Relaxed structures from a DFT study of wurtzite CdS (P63mc) with Br on 2.78% of the S sites (5.5×10²⁰ cm⁻³); periodic array of neutral dopants, at the undoped r2SCAN+rVV10 lattice

They can include metastable forms, forms that only their symmetry keeps from distorting, and reference structures, such as a clean host or a free molecule. Many lattices were held, and may come from another functional.

A doped cell (1 Br, 36 Cd and 35 S atoms), relaxed in r2SCAN on the undoped crystal's lattice:
72
Lattice="6.2154 10.7654 0 -6.2154 10.7654 0 0 0 13.4722" pbc="T T T"
Cd 0 9.57 0.001
Br 0 2.392 2.515
S -2.101 5.979 2.51
S 2.1 5.979 2.51
S -4.16 9.545 2.51
S 4.159 9.544 2.51
S 0 9.569 2.535
S -2.059 13.183 2.51
S 2.058 13.184 2.51
S 0 16.746 2.526
Cd -2.076 8.37 3.35
Cd 2.075 8.37 3.351
Cd 0 11.966 3.351
Cd -2.054 15.561 3.39
Cd 2.054 15.561 3.391
Cd 0 19.117 3.39
Cd -0.001 5.054 3.465
Cd -3.909 11.825 3.464
Cd 3.909 11.826 3.464
S 0 4.786 5.94
S -2.07 8.374 5.883
S 2.069 8.373 5.883
S -4.14 11.959 5.94
S 0 11.959 5.883
S 4.14 11.96 5.94
S -2.073 15.55 5.91
S 2.072 15.549 5.91
S 0 19.14 5.91
Cd -2.088 5.997 6.747
Cd 2.088 5.997 6.747
Cd -4.137 9.546 6.747
Cd 4.137 9.547 6.746
Cd 0 9.569 6.724
Cd -2.049 13.164 6.747
Cd 2.05 13.164 6.747
Cd 0 16.747 6.735
Cd 0 2.391 6.759
S 0 2.392 9.295
S -2.081 5.988 9.273
S 2.079 5.987 9.273
S -4.143 9.559 9.273
S 0 9.57 9.255
S 4.141 9.559 9.272
S -2.062 13.163 9.273
S 2.062 13.163 9.273
S -0.001 16.747 9.264
Cd -0.001 4.808 10.07
Cd -2.063 8.379 10.098
Cd 2.062 8.378 10.098
Cd -4.123 11.949 10.07
Cd 4.123 11.95 10.071
Cd 0 11.952 10.097
Cd -2.067 15.554 10.093
Cd 2.065 15.555 10.093
Cd -0.001 19.132 10.093
S -0.001 4.823 12.623
S -2.064 8.378 12.632
S 2.063 8.378 12.632
S -4.111 11.943 12.623
S 4.111 11.943 12.623
S 0 11.953 12.632
S -2.066 15.554 12.628
S 2.065 15.555 12.628
S 0 19.133 12.628
Cd 0 2.393 13.133
Cd -2.092 5.99 13.441
Cd 2.09 5.99 13.441
Cd -4.145 9.549 13.441
Cd 4.145 9.548 13.441
Cd -2.054 13.17 13.441
Cd 2.054 13.171 13.441
Cd -0.001 16.748 13.463
